Compound, Symmetry, Case, lab value, Functional, Remark, Result
Ag4Cd2SnGeS8, Pm, at 3 GPa, -, r2SCAN meta-GGA, -, harmonic average of the effective mass of holes over crystal directions 0.469 m_e
tetragonal tungsten hemiboride, "I4/mcm, No. 140", -, -, rev-vdW-DF2, -, electronic DOS in a window of about ±0.2 eV centered on the Fermi energy 0.578 states/eV per atom
beta-CrRbCl₃, -, -, -, HSE06 hybrid DFT, -, largest on-site spin moment 3.716 μB
rhombohedral Cu₂Ir₂Ru₃, "R3̄m, No. 166", -, -, MACE-MPA-0 (machine-learned potential), -, G_VRH 125.5 GPa; E_VRH 322.5 GPa; c11 500.5 GPa; c12 183.8 GPa; c13 127.5 GPa; c33 394.6 GPa
TiSnPt2S8, C2/m, +1.6% uniaxial strain along [001], -, GFN1-xTB (tight binding), -, harmonic average of the effective mass of holes over crystal directions 0.703 m_e; strain energy 0.685 meV per atom; axial stress under uniaxial loading (tensile positive) 0.747 GPa
orthorhombic Ni₂Fe₂Mn₃, "Imm2, No. 44", -, -, MEAM (force field), -, G_VRH 53.19 GPa; E_VRH 143.3 GPa; Poisson's ratio (Voigt–Reuss–Hill average) 0.347; polycrystalline longitudinal sound velocity 5.376 km/s; polycrystalline transverse sound velocity 2.600 km/s; Θ_D (elastic) 381.3 K
HfZr3S6Se2, R-3m, -, -, MACE-MPA-0+D3(BJ) (machine-learned potential), -, ΔH_f -1.55 eV atom⁻¹
trigonal Au₃CoKC₆N₆, "P312, No. 149", -, "a = 6.828, c = 7.808 Å (diffraction), density = 4.48 g/cm³ (trigonal, single crystal, measured density)", r2SCAN meta-GGA, "doubtful: the run may have ended in a false, metastable or unconverged electronic or spin state", length of lattice vector a 6.799 Å; unit cell dimension c 7.514 Å; density 4.665 g cm⁻³
hexagonal CoPu₂, "P6̄2m, No. 189", -, "a = 7.803, c = 3.606 Å (X-ray diffraction), density = 14 g/cm³ (Fe2P type, X-ray)", DFT (PBEsol), -, length of lattice vector a 6.933 Å; unit cell dimension c 4.170 Å; density 15.70 g cm⁻³; mean nearest-neighbour distance 2.682 Å; shortest Pu nearest-neighbour distance 2.578 Å; d_max from Pu to its first coordination shell 3.642 Å
Pb3SeTe2, I4/mmm, -, -, WC, -, volume per atom 32.4 Å^3/atom
BeHg4S5, R3m, -, -, PET-OMat-S (machine-learned potential), without LO-TO splitting, maximum zone-center phonon frequency (no LO-TO splitting) 597 cm⁻¹
triclinic C₁₀H₂CuF₁₂O₄, "P1̄, No. 2", at 2 GPa, -, rVV10, without LO-TO splitting, maximum zone-center phonon frequency (no LO-TO splitting) 3216 cm⁻¹
tetragonal CrTi₂N₃, "I4/mmm, No. 139", -, -, DFT (PBEsol), -, length of lattice vector a 2.954 Å; unit cell dimension c 12.43 Å; density 5.808 g cm⁻³; mean nearest-neighbour distance 2.026 Å; shortest Ti nearest-neighbour distance 1.989 Å; d_max from Ti to its first coordination shell 2.164 Å
orthorhombic CdMn₃O₄, "Pmmm, No. 47", -, -, MACE-MPA-0 (machine-learned potential), not the ground state, G_VRH 59.73 GPa; E_VRH 159.6 GPa; Poisson's ratio (Voigt–Reuss–Hill average) 0.336; polycrystalline longitudinal sound velocity 6.439 km/s; polycrystalline transverse sound velocity 3.202 km/s; Θ_D (elastic) 465.2 K
triclinic C₆H₆In₂F₂O₄, "P1̄, No. 2", at 1 GPa, -, rVV10, doubtful, harmonic average of the effective mass of holes over crystal directions 2.556 m_e
tetragonal Rb₂TeO₂F₄, "I4/m, No. 87", -2.25% uniaxial strain along [100], -, HSE06 hybrid DFT, doubtful: two programs disagree under PBEsol, optical constant k at λ = 193 nm 0.089
triclinic C₁₀H₂₂MnN₄O₁₆P₄, "P1̄, No. 2", at 7.5 GPa, -, r2SCAN+rVV10, -, total magnetic moment per atom 0.09 μ_B/atom
tetragonal Al₅Pt₂Ir₃, "P4/mmm, No. 123", -1% biaxial strain in the (001) plane, -, r2SCAN meta-GGA, -, strain along the (001) plane normal 1.401 %
tetragonal Pt₅CrAs, "P4/mmm, No. 123", -, -, DFT (PBEsol), -, volume per atom 15.4 Å^3/atom
monoclinic C₄Cl₂F₆Te, "C2/c, No. 15", -, -, HSE06+D3(BJ), -, volume per atom 17.4 Å^3/atom
Ca2CoNi3P4, P-4m2, -, -, PBEsol+DMFT, -, maximum dynamically screened moment of a d shell in the paramagnetic state 0.443 μB; maximum equal-time d-shell moment 1.456 μB; effective mass enhancement 1.406
monoclinic Al₆CuRu₂, "C2/c, No. 15", -1.5% uniaxial strain along [010], -, AM05, -, electronic DOS in a window of about ±0.4 eV centered on the Fermi energy 0.469 states/eV per atom
monoclinic SbAlO₃, "Cm, No. 8", -, -, r2SCAN+rVV10, -, harmonic average of the effective mass of holes over crystal directions 0.966 m_e
rhombohedral SnZn₆, "R3̄m, No. 166", -, -, HSE06 hybrid DFT, -, electronic DOS in a window of about ±0.2 eV centered on the Fermi energy 0.261 states/eV per atom
Cs2CuCl3Br, I4mm, -, -, DFT-LDA, -, volume per atom 28.1 Å^3/atom
triclinic C₁₂H₈Br₂AuN₄, "P1̄, No. 2", at 5 GPa, -, r2SCAN+D3(BJ), -, d_max from H to its first coordination shell 1.082 Å; (V − V_0)/V_0 -17.80 %
cubic HgKBr₃, "Pm3̄m, No. 221", -, HgKBr3 (phase not stated): formation enthalpy = -550.2 kJ/mol, PET-OMAD-S (machine-learned potential), -, ΔH_f -1.04 eV atom⁻¹
orthorhombic Ti₄C₃O, "Cmmm, No. 65", -, -, r2SCAN meta-GGA, -, electronic DOS in a window of about ±0.2 eV centered on the Fermi energy 0.309 states/eV per atom
tetragonal TaPb₂FeO₆, "I4/m, No. 87", -, -, r2SCAN meta-GGA, not the ground state, ΔH_f -2.02 eV atom⁻¹
monoclinic GaAlAg₂GeO₆, "C2, No. 5", -, -, MACE-MPA-0 (machine-learned potential), -, compression modulus 113 GPa
1T-TaTe2, P-3m1, -, "TaTe2 (P-3m1): a = 3.7 Å (film, 1 layer, RHEED at room temperature); TaTe2 (phase not stated): density = 9.4 g/cm³ (monoclinic)", r2SCAN+rVV10, -, density 8.752 g cm⁻³; mean nearest-neighbour distance 2.795 Å; length of lattice vector a 3.707 Å; unit cell dimension c 6.952 Å; minimum nearest-neighbour distance for Ta 2.795 Å
monoclinic Sn₂AuSb₃, "Cm, No. 8", Cm order, -, DFT (PBEsol), -, volume per atom 33.3 Å^3/atom